* Li$_2$MnF$_6$ (lithium hexafluoromanganate(IV)) (P4$_2$/mnm, #136): DFT (r2SCAN) maximum site-projected spin moment 2.768 Bohr magnetons
* ScFe6Sn6 (P6/mmm): DFT (PBE) maximum site-projected spin moment 2.300 Bohr magnetons
* GeS$_2$ (germanium disulphide) (P3$_2$21, #154): DFT-LDA m$_e$* 0.50 m₀
* IrTe2 (P-3m1): MACE-MPA-0 (machine-learned potential) (remark: doubtful: it includes the strain energy of another functional's geometry) heat of formation -0.27 eV/atom
* FeCo (P$\bar{6}$m2, #187), +1% uniaxial strain along [0001]: DFT (PBE) (remark: doubtful) average volume per atom 10.4 Å³/atom; vs expt.: unstrained FeCo (Pm-3m): volume = 11.66 Å³/atom (diffraction)
* ordered In$_{0.5}$Al$_{1.5}$O$_3$ (R$\bar{3}$, #148): r2SCAN+D3(BJ)-ATM calculated smallest valence-to-conduction band gap at the same k-point 4.653 eV
* InB$_3$N$_3$P (Pmm2, #25): r2SCAN+D3(BJ) heat of formation -0.16 eV/atom
* y-YPS, +1% uniaxial strain along [100]: revPBE directional harmonic mean hole mass ⟨1/m$_h$*⟩⁻¹ 4.412 m₀
* Mo3Ni (Pm-3m): DFT (PBE) average volume per atom 14.6 Å³/atom
* Li$_2$NF (P$\bar{6}$m2, #187), at 15 GPa: DFT (PBE) calculated bandgap energy 0.00 eV
* Al$_2$LuLaO$_6$ (I$\bar{4}$2m, #121), +1% uniaxial strain along [110]: MACE-MPA-0 (machine-learned potential) average volume per atom 10.6 Å³/atom
* cinnabar-type mercury monoxide, -1.5% biaxial strain in the (0001) plane: MACE-MPA-0+D3(BJ) (machine-learned potential) (remark: without LO-TO splitting) highest Γ-point phonon frequency 551 1/cm
* SnCe$_2$O$_6$ (P$\bar{3}$m1, #164): DFT (PBEsol) isotropic shear modulus μ (Hill approximation) 69.92 GPa, E$_{VRH}$ 187.2 GPa, stiffness matrix element C11 285.1 GPa, stiffness matrix element C12 139.3 GPa, stiffness matrix element C13 160.6 GPa
* Al$_6$GaN$_7$ (R3m, #160), at 5 GPa: PBE+D3 m$_e$* 0.38 m₀
* ordered AgZn$_{0.5}$Hg$_{0.5}$AsS$_3$ (P1, #1): PET-OMat-S (machine-learned potential) (remark: without LO-TO splitting) highest Γ-point phonon frequency 359 1/cm
* GaAlN2 (P3m1), +1% uniaxial strain along [0001]: DFT (PBEsol) avg. transverse strain ε$_T$ -0.190 %